At the GGA-PBEsol level, monoclinic ordered Hf0.25Zr0.25Ti0.5O2 (P2) (remark: doubtful) shows a hole mass (harmonic mean over directions) of 2.877 m_e.
At the LDA level, rhombohedral antimony trisulfide (R-3m) (-0.75% biaxial strain in the (0001) plane) shows an energy relative to the unstrained cell of 0.903 meV/atom and a mean in-plane stress, positive in tension of -0.850 GPa.
At the GGA-PBEsol level, monoclinic ordered W0.375Mo0.625N (C2/m) (remark: doubtful: it includes the strain energy of another functional's geometry) shows an energy relative to the Cm order of -3.253 meV/atom.
According to r²SCAN, trigonal beryllium zinc sulfide (BeZn3S4) (P3m1) (-2% biaxial strain in the (11-20) plane) has a hole mass (harmonic mean over directions) of 0.564 m_e, an energy relative to the unstrained cell of 7.473 meV/atom and a mean in-plane stress, positive in tension of -3.166 GPa.
At the GGA-PBE level, cubic vacancy-ordered double perovskite rubidium hexaiodostannate (+2.4% biaxial strain in the (001) plane) (remark: doubtful: the gap is so narrow that the bands may be crossed or inverted) shows a computed band gap of 0.14 eV.
At the SevenNet-0 (machine-learned potential) level, orthorhombic yttrium lithium titanium oxide (YLiTi2O6) (Pmn2_1) shows a bulk modulus of 127 GPa.
According to GGA-PBE, tetragonal intermetallic Ta2Co (I4/mcm) has a volume of 15.5 Å³/atom. Experimentally, it has a volume of 15.49 Å³/atom (diffraction).
At the r²SCAN level, orthorhombic Ti2CN (Pmmn) (+1.6% uniaxial strain along [010]) shows a lattice constant a of 3.020 Å, a lattice constant b of 4.346 Å, a lattice constant c of 6.057 Å, a density of 5.087 g/cm³, a mean distance to the nearest neighbour of 2.127 Å and a shortest distance from N to its first shell of neighbours of 2.144 Å.
At the PET-OMAD-S (machine-learned potential) level, Si6C5Ge (Cm) (+0.5% biaxial strain in the (001) plane) shows a volume of 11.8 Å³/atom.
According to GGA-PBEsol, InGaAl3Sb5 (Imm2) has a computed smallest direct gap of 0.569 eV.
At the PET-OMAD-S+D3(BJ) (machine-learned potential) level, monoclinic ordered WS0.75SeTe0.25 (Cm) (-1.6% uniaxial strain along [010]) shows an energy relative to the unstrained cell of 3.260 meV/atom and a uniaxial stress, positive in tension of -3.467 GPa.
According to GGA-PBEsol, rutile GeO2 (P42/mnm) (+2% uniaxial strain along [100]) has a lowest optical phonon at the zone centre (negative if imaginary) of 158.7 cm⁻¹, a mean electronic relative permittivity of 4.436 and a long-wavelength refractive index (mean over directions) of 2.106. When unstrained GeO2 (P42/mnm) is measured, the electronic permittivity is 4.4 (along c). When unstrained GeO2 (crystalline, 6-coordinated Ge, P42/mnm) is measured, the refractive index is 2.016 (at 589 nm, mean over crystal directions if anisotropic).
According to HSEsol, rhombohedral ordered In0.2Ga0.2Al0.6As (R3m) (+1.5% biaxial strain in the (0001) plane) has a computed band gap of 0.94 eV.
At the GGA-PBEsol level, rhombohedral tin cadmium sulfide (SnCdS2) (R-3m) (on the lattice of PbCdS2) (remark: doubtful) shows a static dielectric constant of 134.1.
According to GGA-PBE, monoclinic cobalt platinum nickel silicide (CoPtNi2Si4) (Pm) (+2% biaxial strain in the (010) plane) has a density of states within about 0.4 eV of the Fermi level of 0.308 states/eV per atom, an energy relative to the unstrained cell of 4.998 meV/atom and a mean in-plane stress, positive in tension of 3.064 GPa.
At the SevenNet-0 (machine-learned potential) level, cubic intermetallic AgCuCoSn (F-43m) (at 5 GPa) shows a volume of 14.9 Å³/atom.